First-principles data

## yttrium indium gallium oxide (YIn₂GaO₆) in #187
MACE-MPA-0 (machine-learned potential) results
remark: without LO-TO splitting
highest optical phonon frequency at Γ: 647 cm-1

## MoTe2, sheet, +4.8% uniaxial strain along a shortest lattice vector, other dimensions held
GGA-PBE results
remark: without LO-TO splitting
highest optical phonon frequency at Γ: 273 cm-1

## Mg₂SnSiN₄ in #82, uniaxially strained by +0.8% along [001]
GGA-PBE results
remark: without LO-TO splitting
highest optical phonon frequency at Γ: 748 cm-1

## InNbO2 in R-3m
MACE-MPA-0 (machine-learned potential) results
remark: without LO-TO splitting
highest optical phonon frequency at Γ: 443 cm-1

## ZrSiGe₂ in #115
GGA-PBEsol results
remark: without LO-TO splitting
highest optical phonon frequency at Γ: 325 cm-1

## cadmium mercury zinc sulfide (CdHgZnS₃) in #156, +2% biaxial strain parallel to (0001), zero out-of-plane strain
GGA-PBE results
remark: without LO-TO splitting
highest optical phonon frequency at Γ: 293 cm-1

## Sn3STe2 in P-3m1
PET-OMAD-S (machine-learned potential) results
remark: without LO-TO splitting
highest optical phonon frequency at Γ: 172 cm-1

## thallium bromide (TlBr) in #216
GGA-PBE results
remark: without LO-TO splitting
highest optical phonon frequency at Γ: 70 cm-1
expt.: TlBr (Pm-3m): zone-centre TO phonon 43 cm⁻¹ (infrared reflectivity oscillator fit)

## AlB2-type TiB2 in P6/mmm, +3.38% shear strain between [0001] and [1-100]
GGA-PBEsol results
remark: without LO-TO splitting
highest optical phonon frequency at Γ: 904 cm-1

## iron chromium sulfide (FeCr₃S₈) in #148
MACE-MPA-0 (machine-learned potential) results
remark: without LO-TO splitting
highest optical phonon frequency at Γ: 328 cm-1

## CsCl-type PdLi, +2% biaxial strain parallel to (001), zero out-of-plane strain
r²SCAN results
remark: without LO-TO splitting
highest optical phonon frequency at Γ: 363 cm-1

## α-quartz SiO₂
PET-MAD-S 1.6 (machine-learned potential) results
remark: without LO-TO splitting
highest optical phonon frequency at Γ: 1114 cm-1
expt.: highest zone-centre phonon 1157 cm⁻¹ (1.5 K, infrared reflectivity fit)

## half-Heusler YPdBi in #216, uniaxially strained by +1% along [110]
GGA-PBE results
remark: without LO-TO splitting
highest optical phonon frequency at Γ: 152 cm-1

## Hf₂GeO₆ in #164
GGA-PBEsol results
remark: without LO-TO splitting
highest optical phonon frequency at Γ: 596 cm-1

## TaW₂CN₂ in #38
PET-OMat-S (machine-learned potential) results
remark: without LO-TO splitting
highest optical phonon frequency at Γ: 643 cm-1

## HfZr₃CN₃ in #160
PET-OMat-S (machine-learned potential) results
remark: without LO-TO splitting
highest optical phonon frequency at Γ: 576 cm-1